Computed values

Calculations on Ge₃Sn₄C₅ [P3m1] with r2SCAN meta-GGA yield a mean atomic volume of 16.4 Å³/atom.

Calculations on rock-salt InSb [Fm-3m] with HSE06 hybrid DFT yield a mean atomic volume of 28.0 Å³/atom. Experimentally, InSb (F-43m) has a volume of 34.12 Å³/atom (diffraction).

Calculations on GaLuB₂O₆ [R-3] (+1.5% biaxial strain in the (0001) plane) with DFT (PBEsol) yield a mean atomic volume of 10.0 Å³/atom.

Calculations on InB₆N₄As₃ [Imm2] (-1.6% biaxial strain in the (010) plane) with r2SCAN meta-GGA yield a mean atomic volume of 10.0 Å³/atom.

Calculations on Sr2Ti2SnO8 [C2/m] with r2SCAN meta-GGA yield a mean atomic volume of 13.9 Å³/atom.

With r2SCAN meta-GGA, we obtain for Sn₄PbSe₅ [R-3m] a mean atomic volume of 27.7 Å³/atom.

With r2SCAN+D3(BJ), we obtain for C₃H₅N₅ [P2₁/c] (at 2 GPa) a mean atomic volume of 7.9 Å³/atom. In experiments on C3H5N5 (P21/c) at ambient pressure, the volume is 9.01 Å³/atom (298 K, diffraction).

With DFT (PBEsol), we obtain for InLa₆Se₈ [Fm-3m] a mean atomic volume of 28.9 Å³/atom.

Calculations on AlGa₂NiCu₂Ti₃ [Amm2] with SevenNet-0 (machine-learned potential) yield a mean atomic volume of 14.4 Å³/atom.

Calculations on BiSnO₄ [I-4m2] with r2SCAN meta-GGA yield a mean atomic volume of 15.5 Å³/atom.

Calculations on CrSrO₂ [P4/mmm] (+1% biaxial strain in the (100) plane) with r2SCAN meta-GGA yield a mean atomic volume of 13.8 Å³/atom.

Calculations on ZrGeW₂Si₂ [Amm2] with r2SCAN meta-GGA yield a mean atomic volume of 15.6 Å³/atom.

Calculations on Kr [Fm-3m] with BEEF-vdW yield a mean atomic volume of 51.6 Å³/atom.

Calculations on RhBa₃C₃N₃ [P6₃/m] (+0.8% uniaxial strain along [11-20]) with DFT (PBEsol) yield a mean atomic volume of 21.1 Å³/atom.

With DFT (PBEsol), we obtain for Sn₃Ag₂Au₂ [Amm2] a mean atomic volume of 21.3 Å³/atom.

Calculations on ordered Sn₀.₃₇₅Ge₀.₆₂₅Se [Cm] with DFT (PBEsol) yield a mean atomic volume of 23.4 Å³/atom.